Computed values

DFT-LDA run on spinel Sc₂CdS₄ finished: reciprocal of the direction-averaged inverse hole effective mass = 0.382 m_0
r2SCAN meta-GGA run on Re₂GaC in P6₃/mmc, #194, at 10 GPa finished: cell volume per atom = 12 Å^3/atom
BEEF-vdW run on MnNiGa₄ in P4/mmm, #123, at the lattice parameters of MnNiSi₄ finished: net spin moment = 0.3 Bohr magnetons per atom
MACE-MPA-0 (machine-learned potential) run on RhSn2 in I4/mcm, +2% biaxial strain in the (110) plane finished: cell volume per atom = 21 Å^3/atom [observed: unstrained RhSn2 (I4/mcm): volume = 19.37 Å³/atom (diffraction)]
WC run on Tl2CdTiS4 in I-42m finished: effective mass of electrons = 0.33 m_0
vdW-DF run on TaW₂S₆ in Cm, #8 (remark: doubtful: the average over energy may be far from the value at the Fermi level itself, and can even change the other way) finished: near-Fermi-level density of states (DOS, window half-width ≈ 0.2 eV) = 0.301 states/eV per atom
HSEsol run on NbSiSe in P4/nmm, #129 finished: near-Fermi-level density of states (DOS, window half-width ≈ 0.2 eV) = 0.297 states/eV per atom
HSE06 hybrid DFT run on NaCl-type ZnTe finished: calculated bandgap energy = 0.0 eV [observed: ZnTe (F-43m): band gap = 2.26 eV (bulk)]
r²SCAN+rVV10 run on C14 YOs₂, biaxially strained by +2.4% in the (0001) plane finished: near-Fermi-level density of states (DOS, window half-width ≈ 0.4 eV) = 0.935 states/eV per atom
PET-OMat-S (machine-learned potential) run on LiVRuSi in F4̄3m, #216, at the lattice parameters of LiTaRuSi finished: bulk modulus = 112 GPa
r²SCAN+rVV10 run on SnCl2 in P-3m1 finished: E − E(Pnma) = 100.4 meV per atom
r2SCAN meta-GGA run on BaAgGa₃ in I4mm, #107, [001], [100] shear strain component = +2.25% finished: near-Fermi-level density of states (DOS, window half-width ≈ 0.2 eV) = 0.400 states/eV per atom, total energy per atom referenced to zero strain = 1.390 meV per atom, shear stress component = 0.804 GPa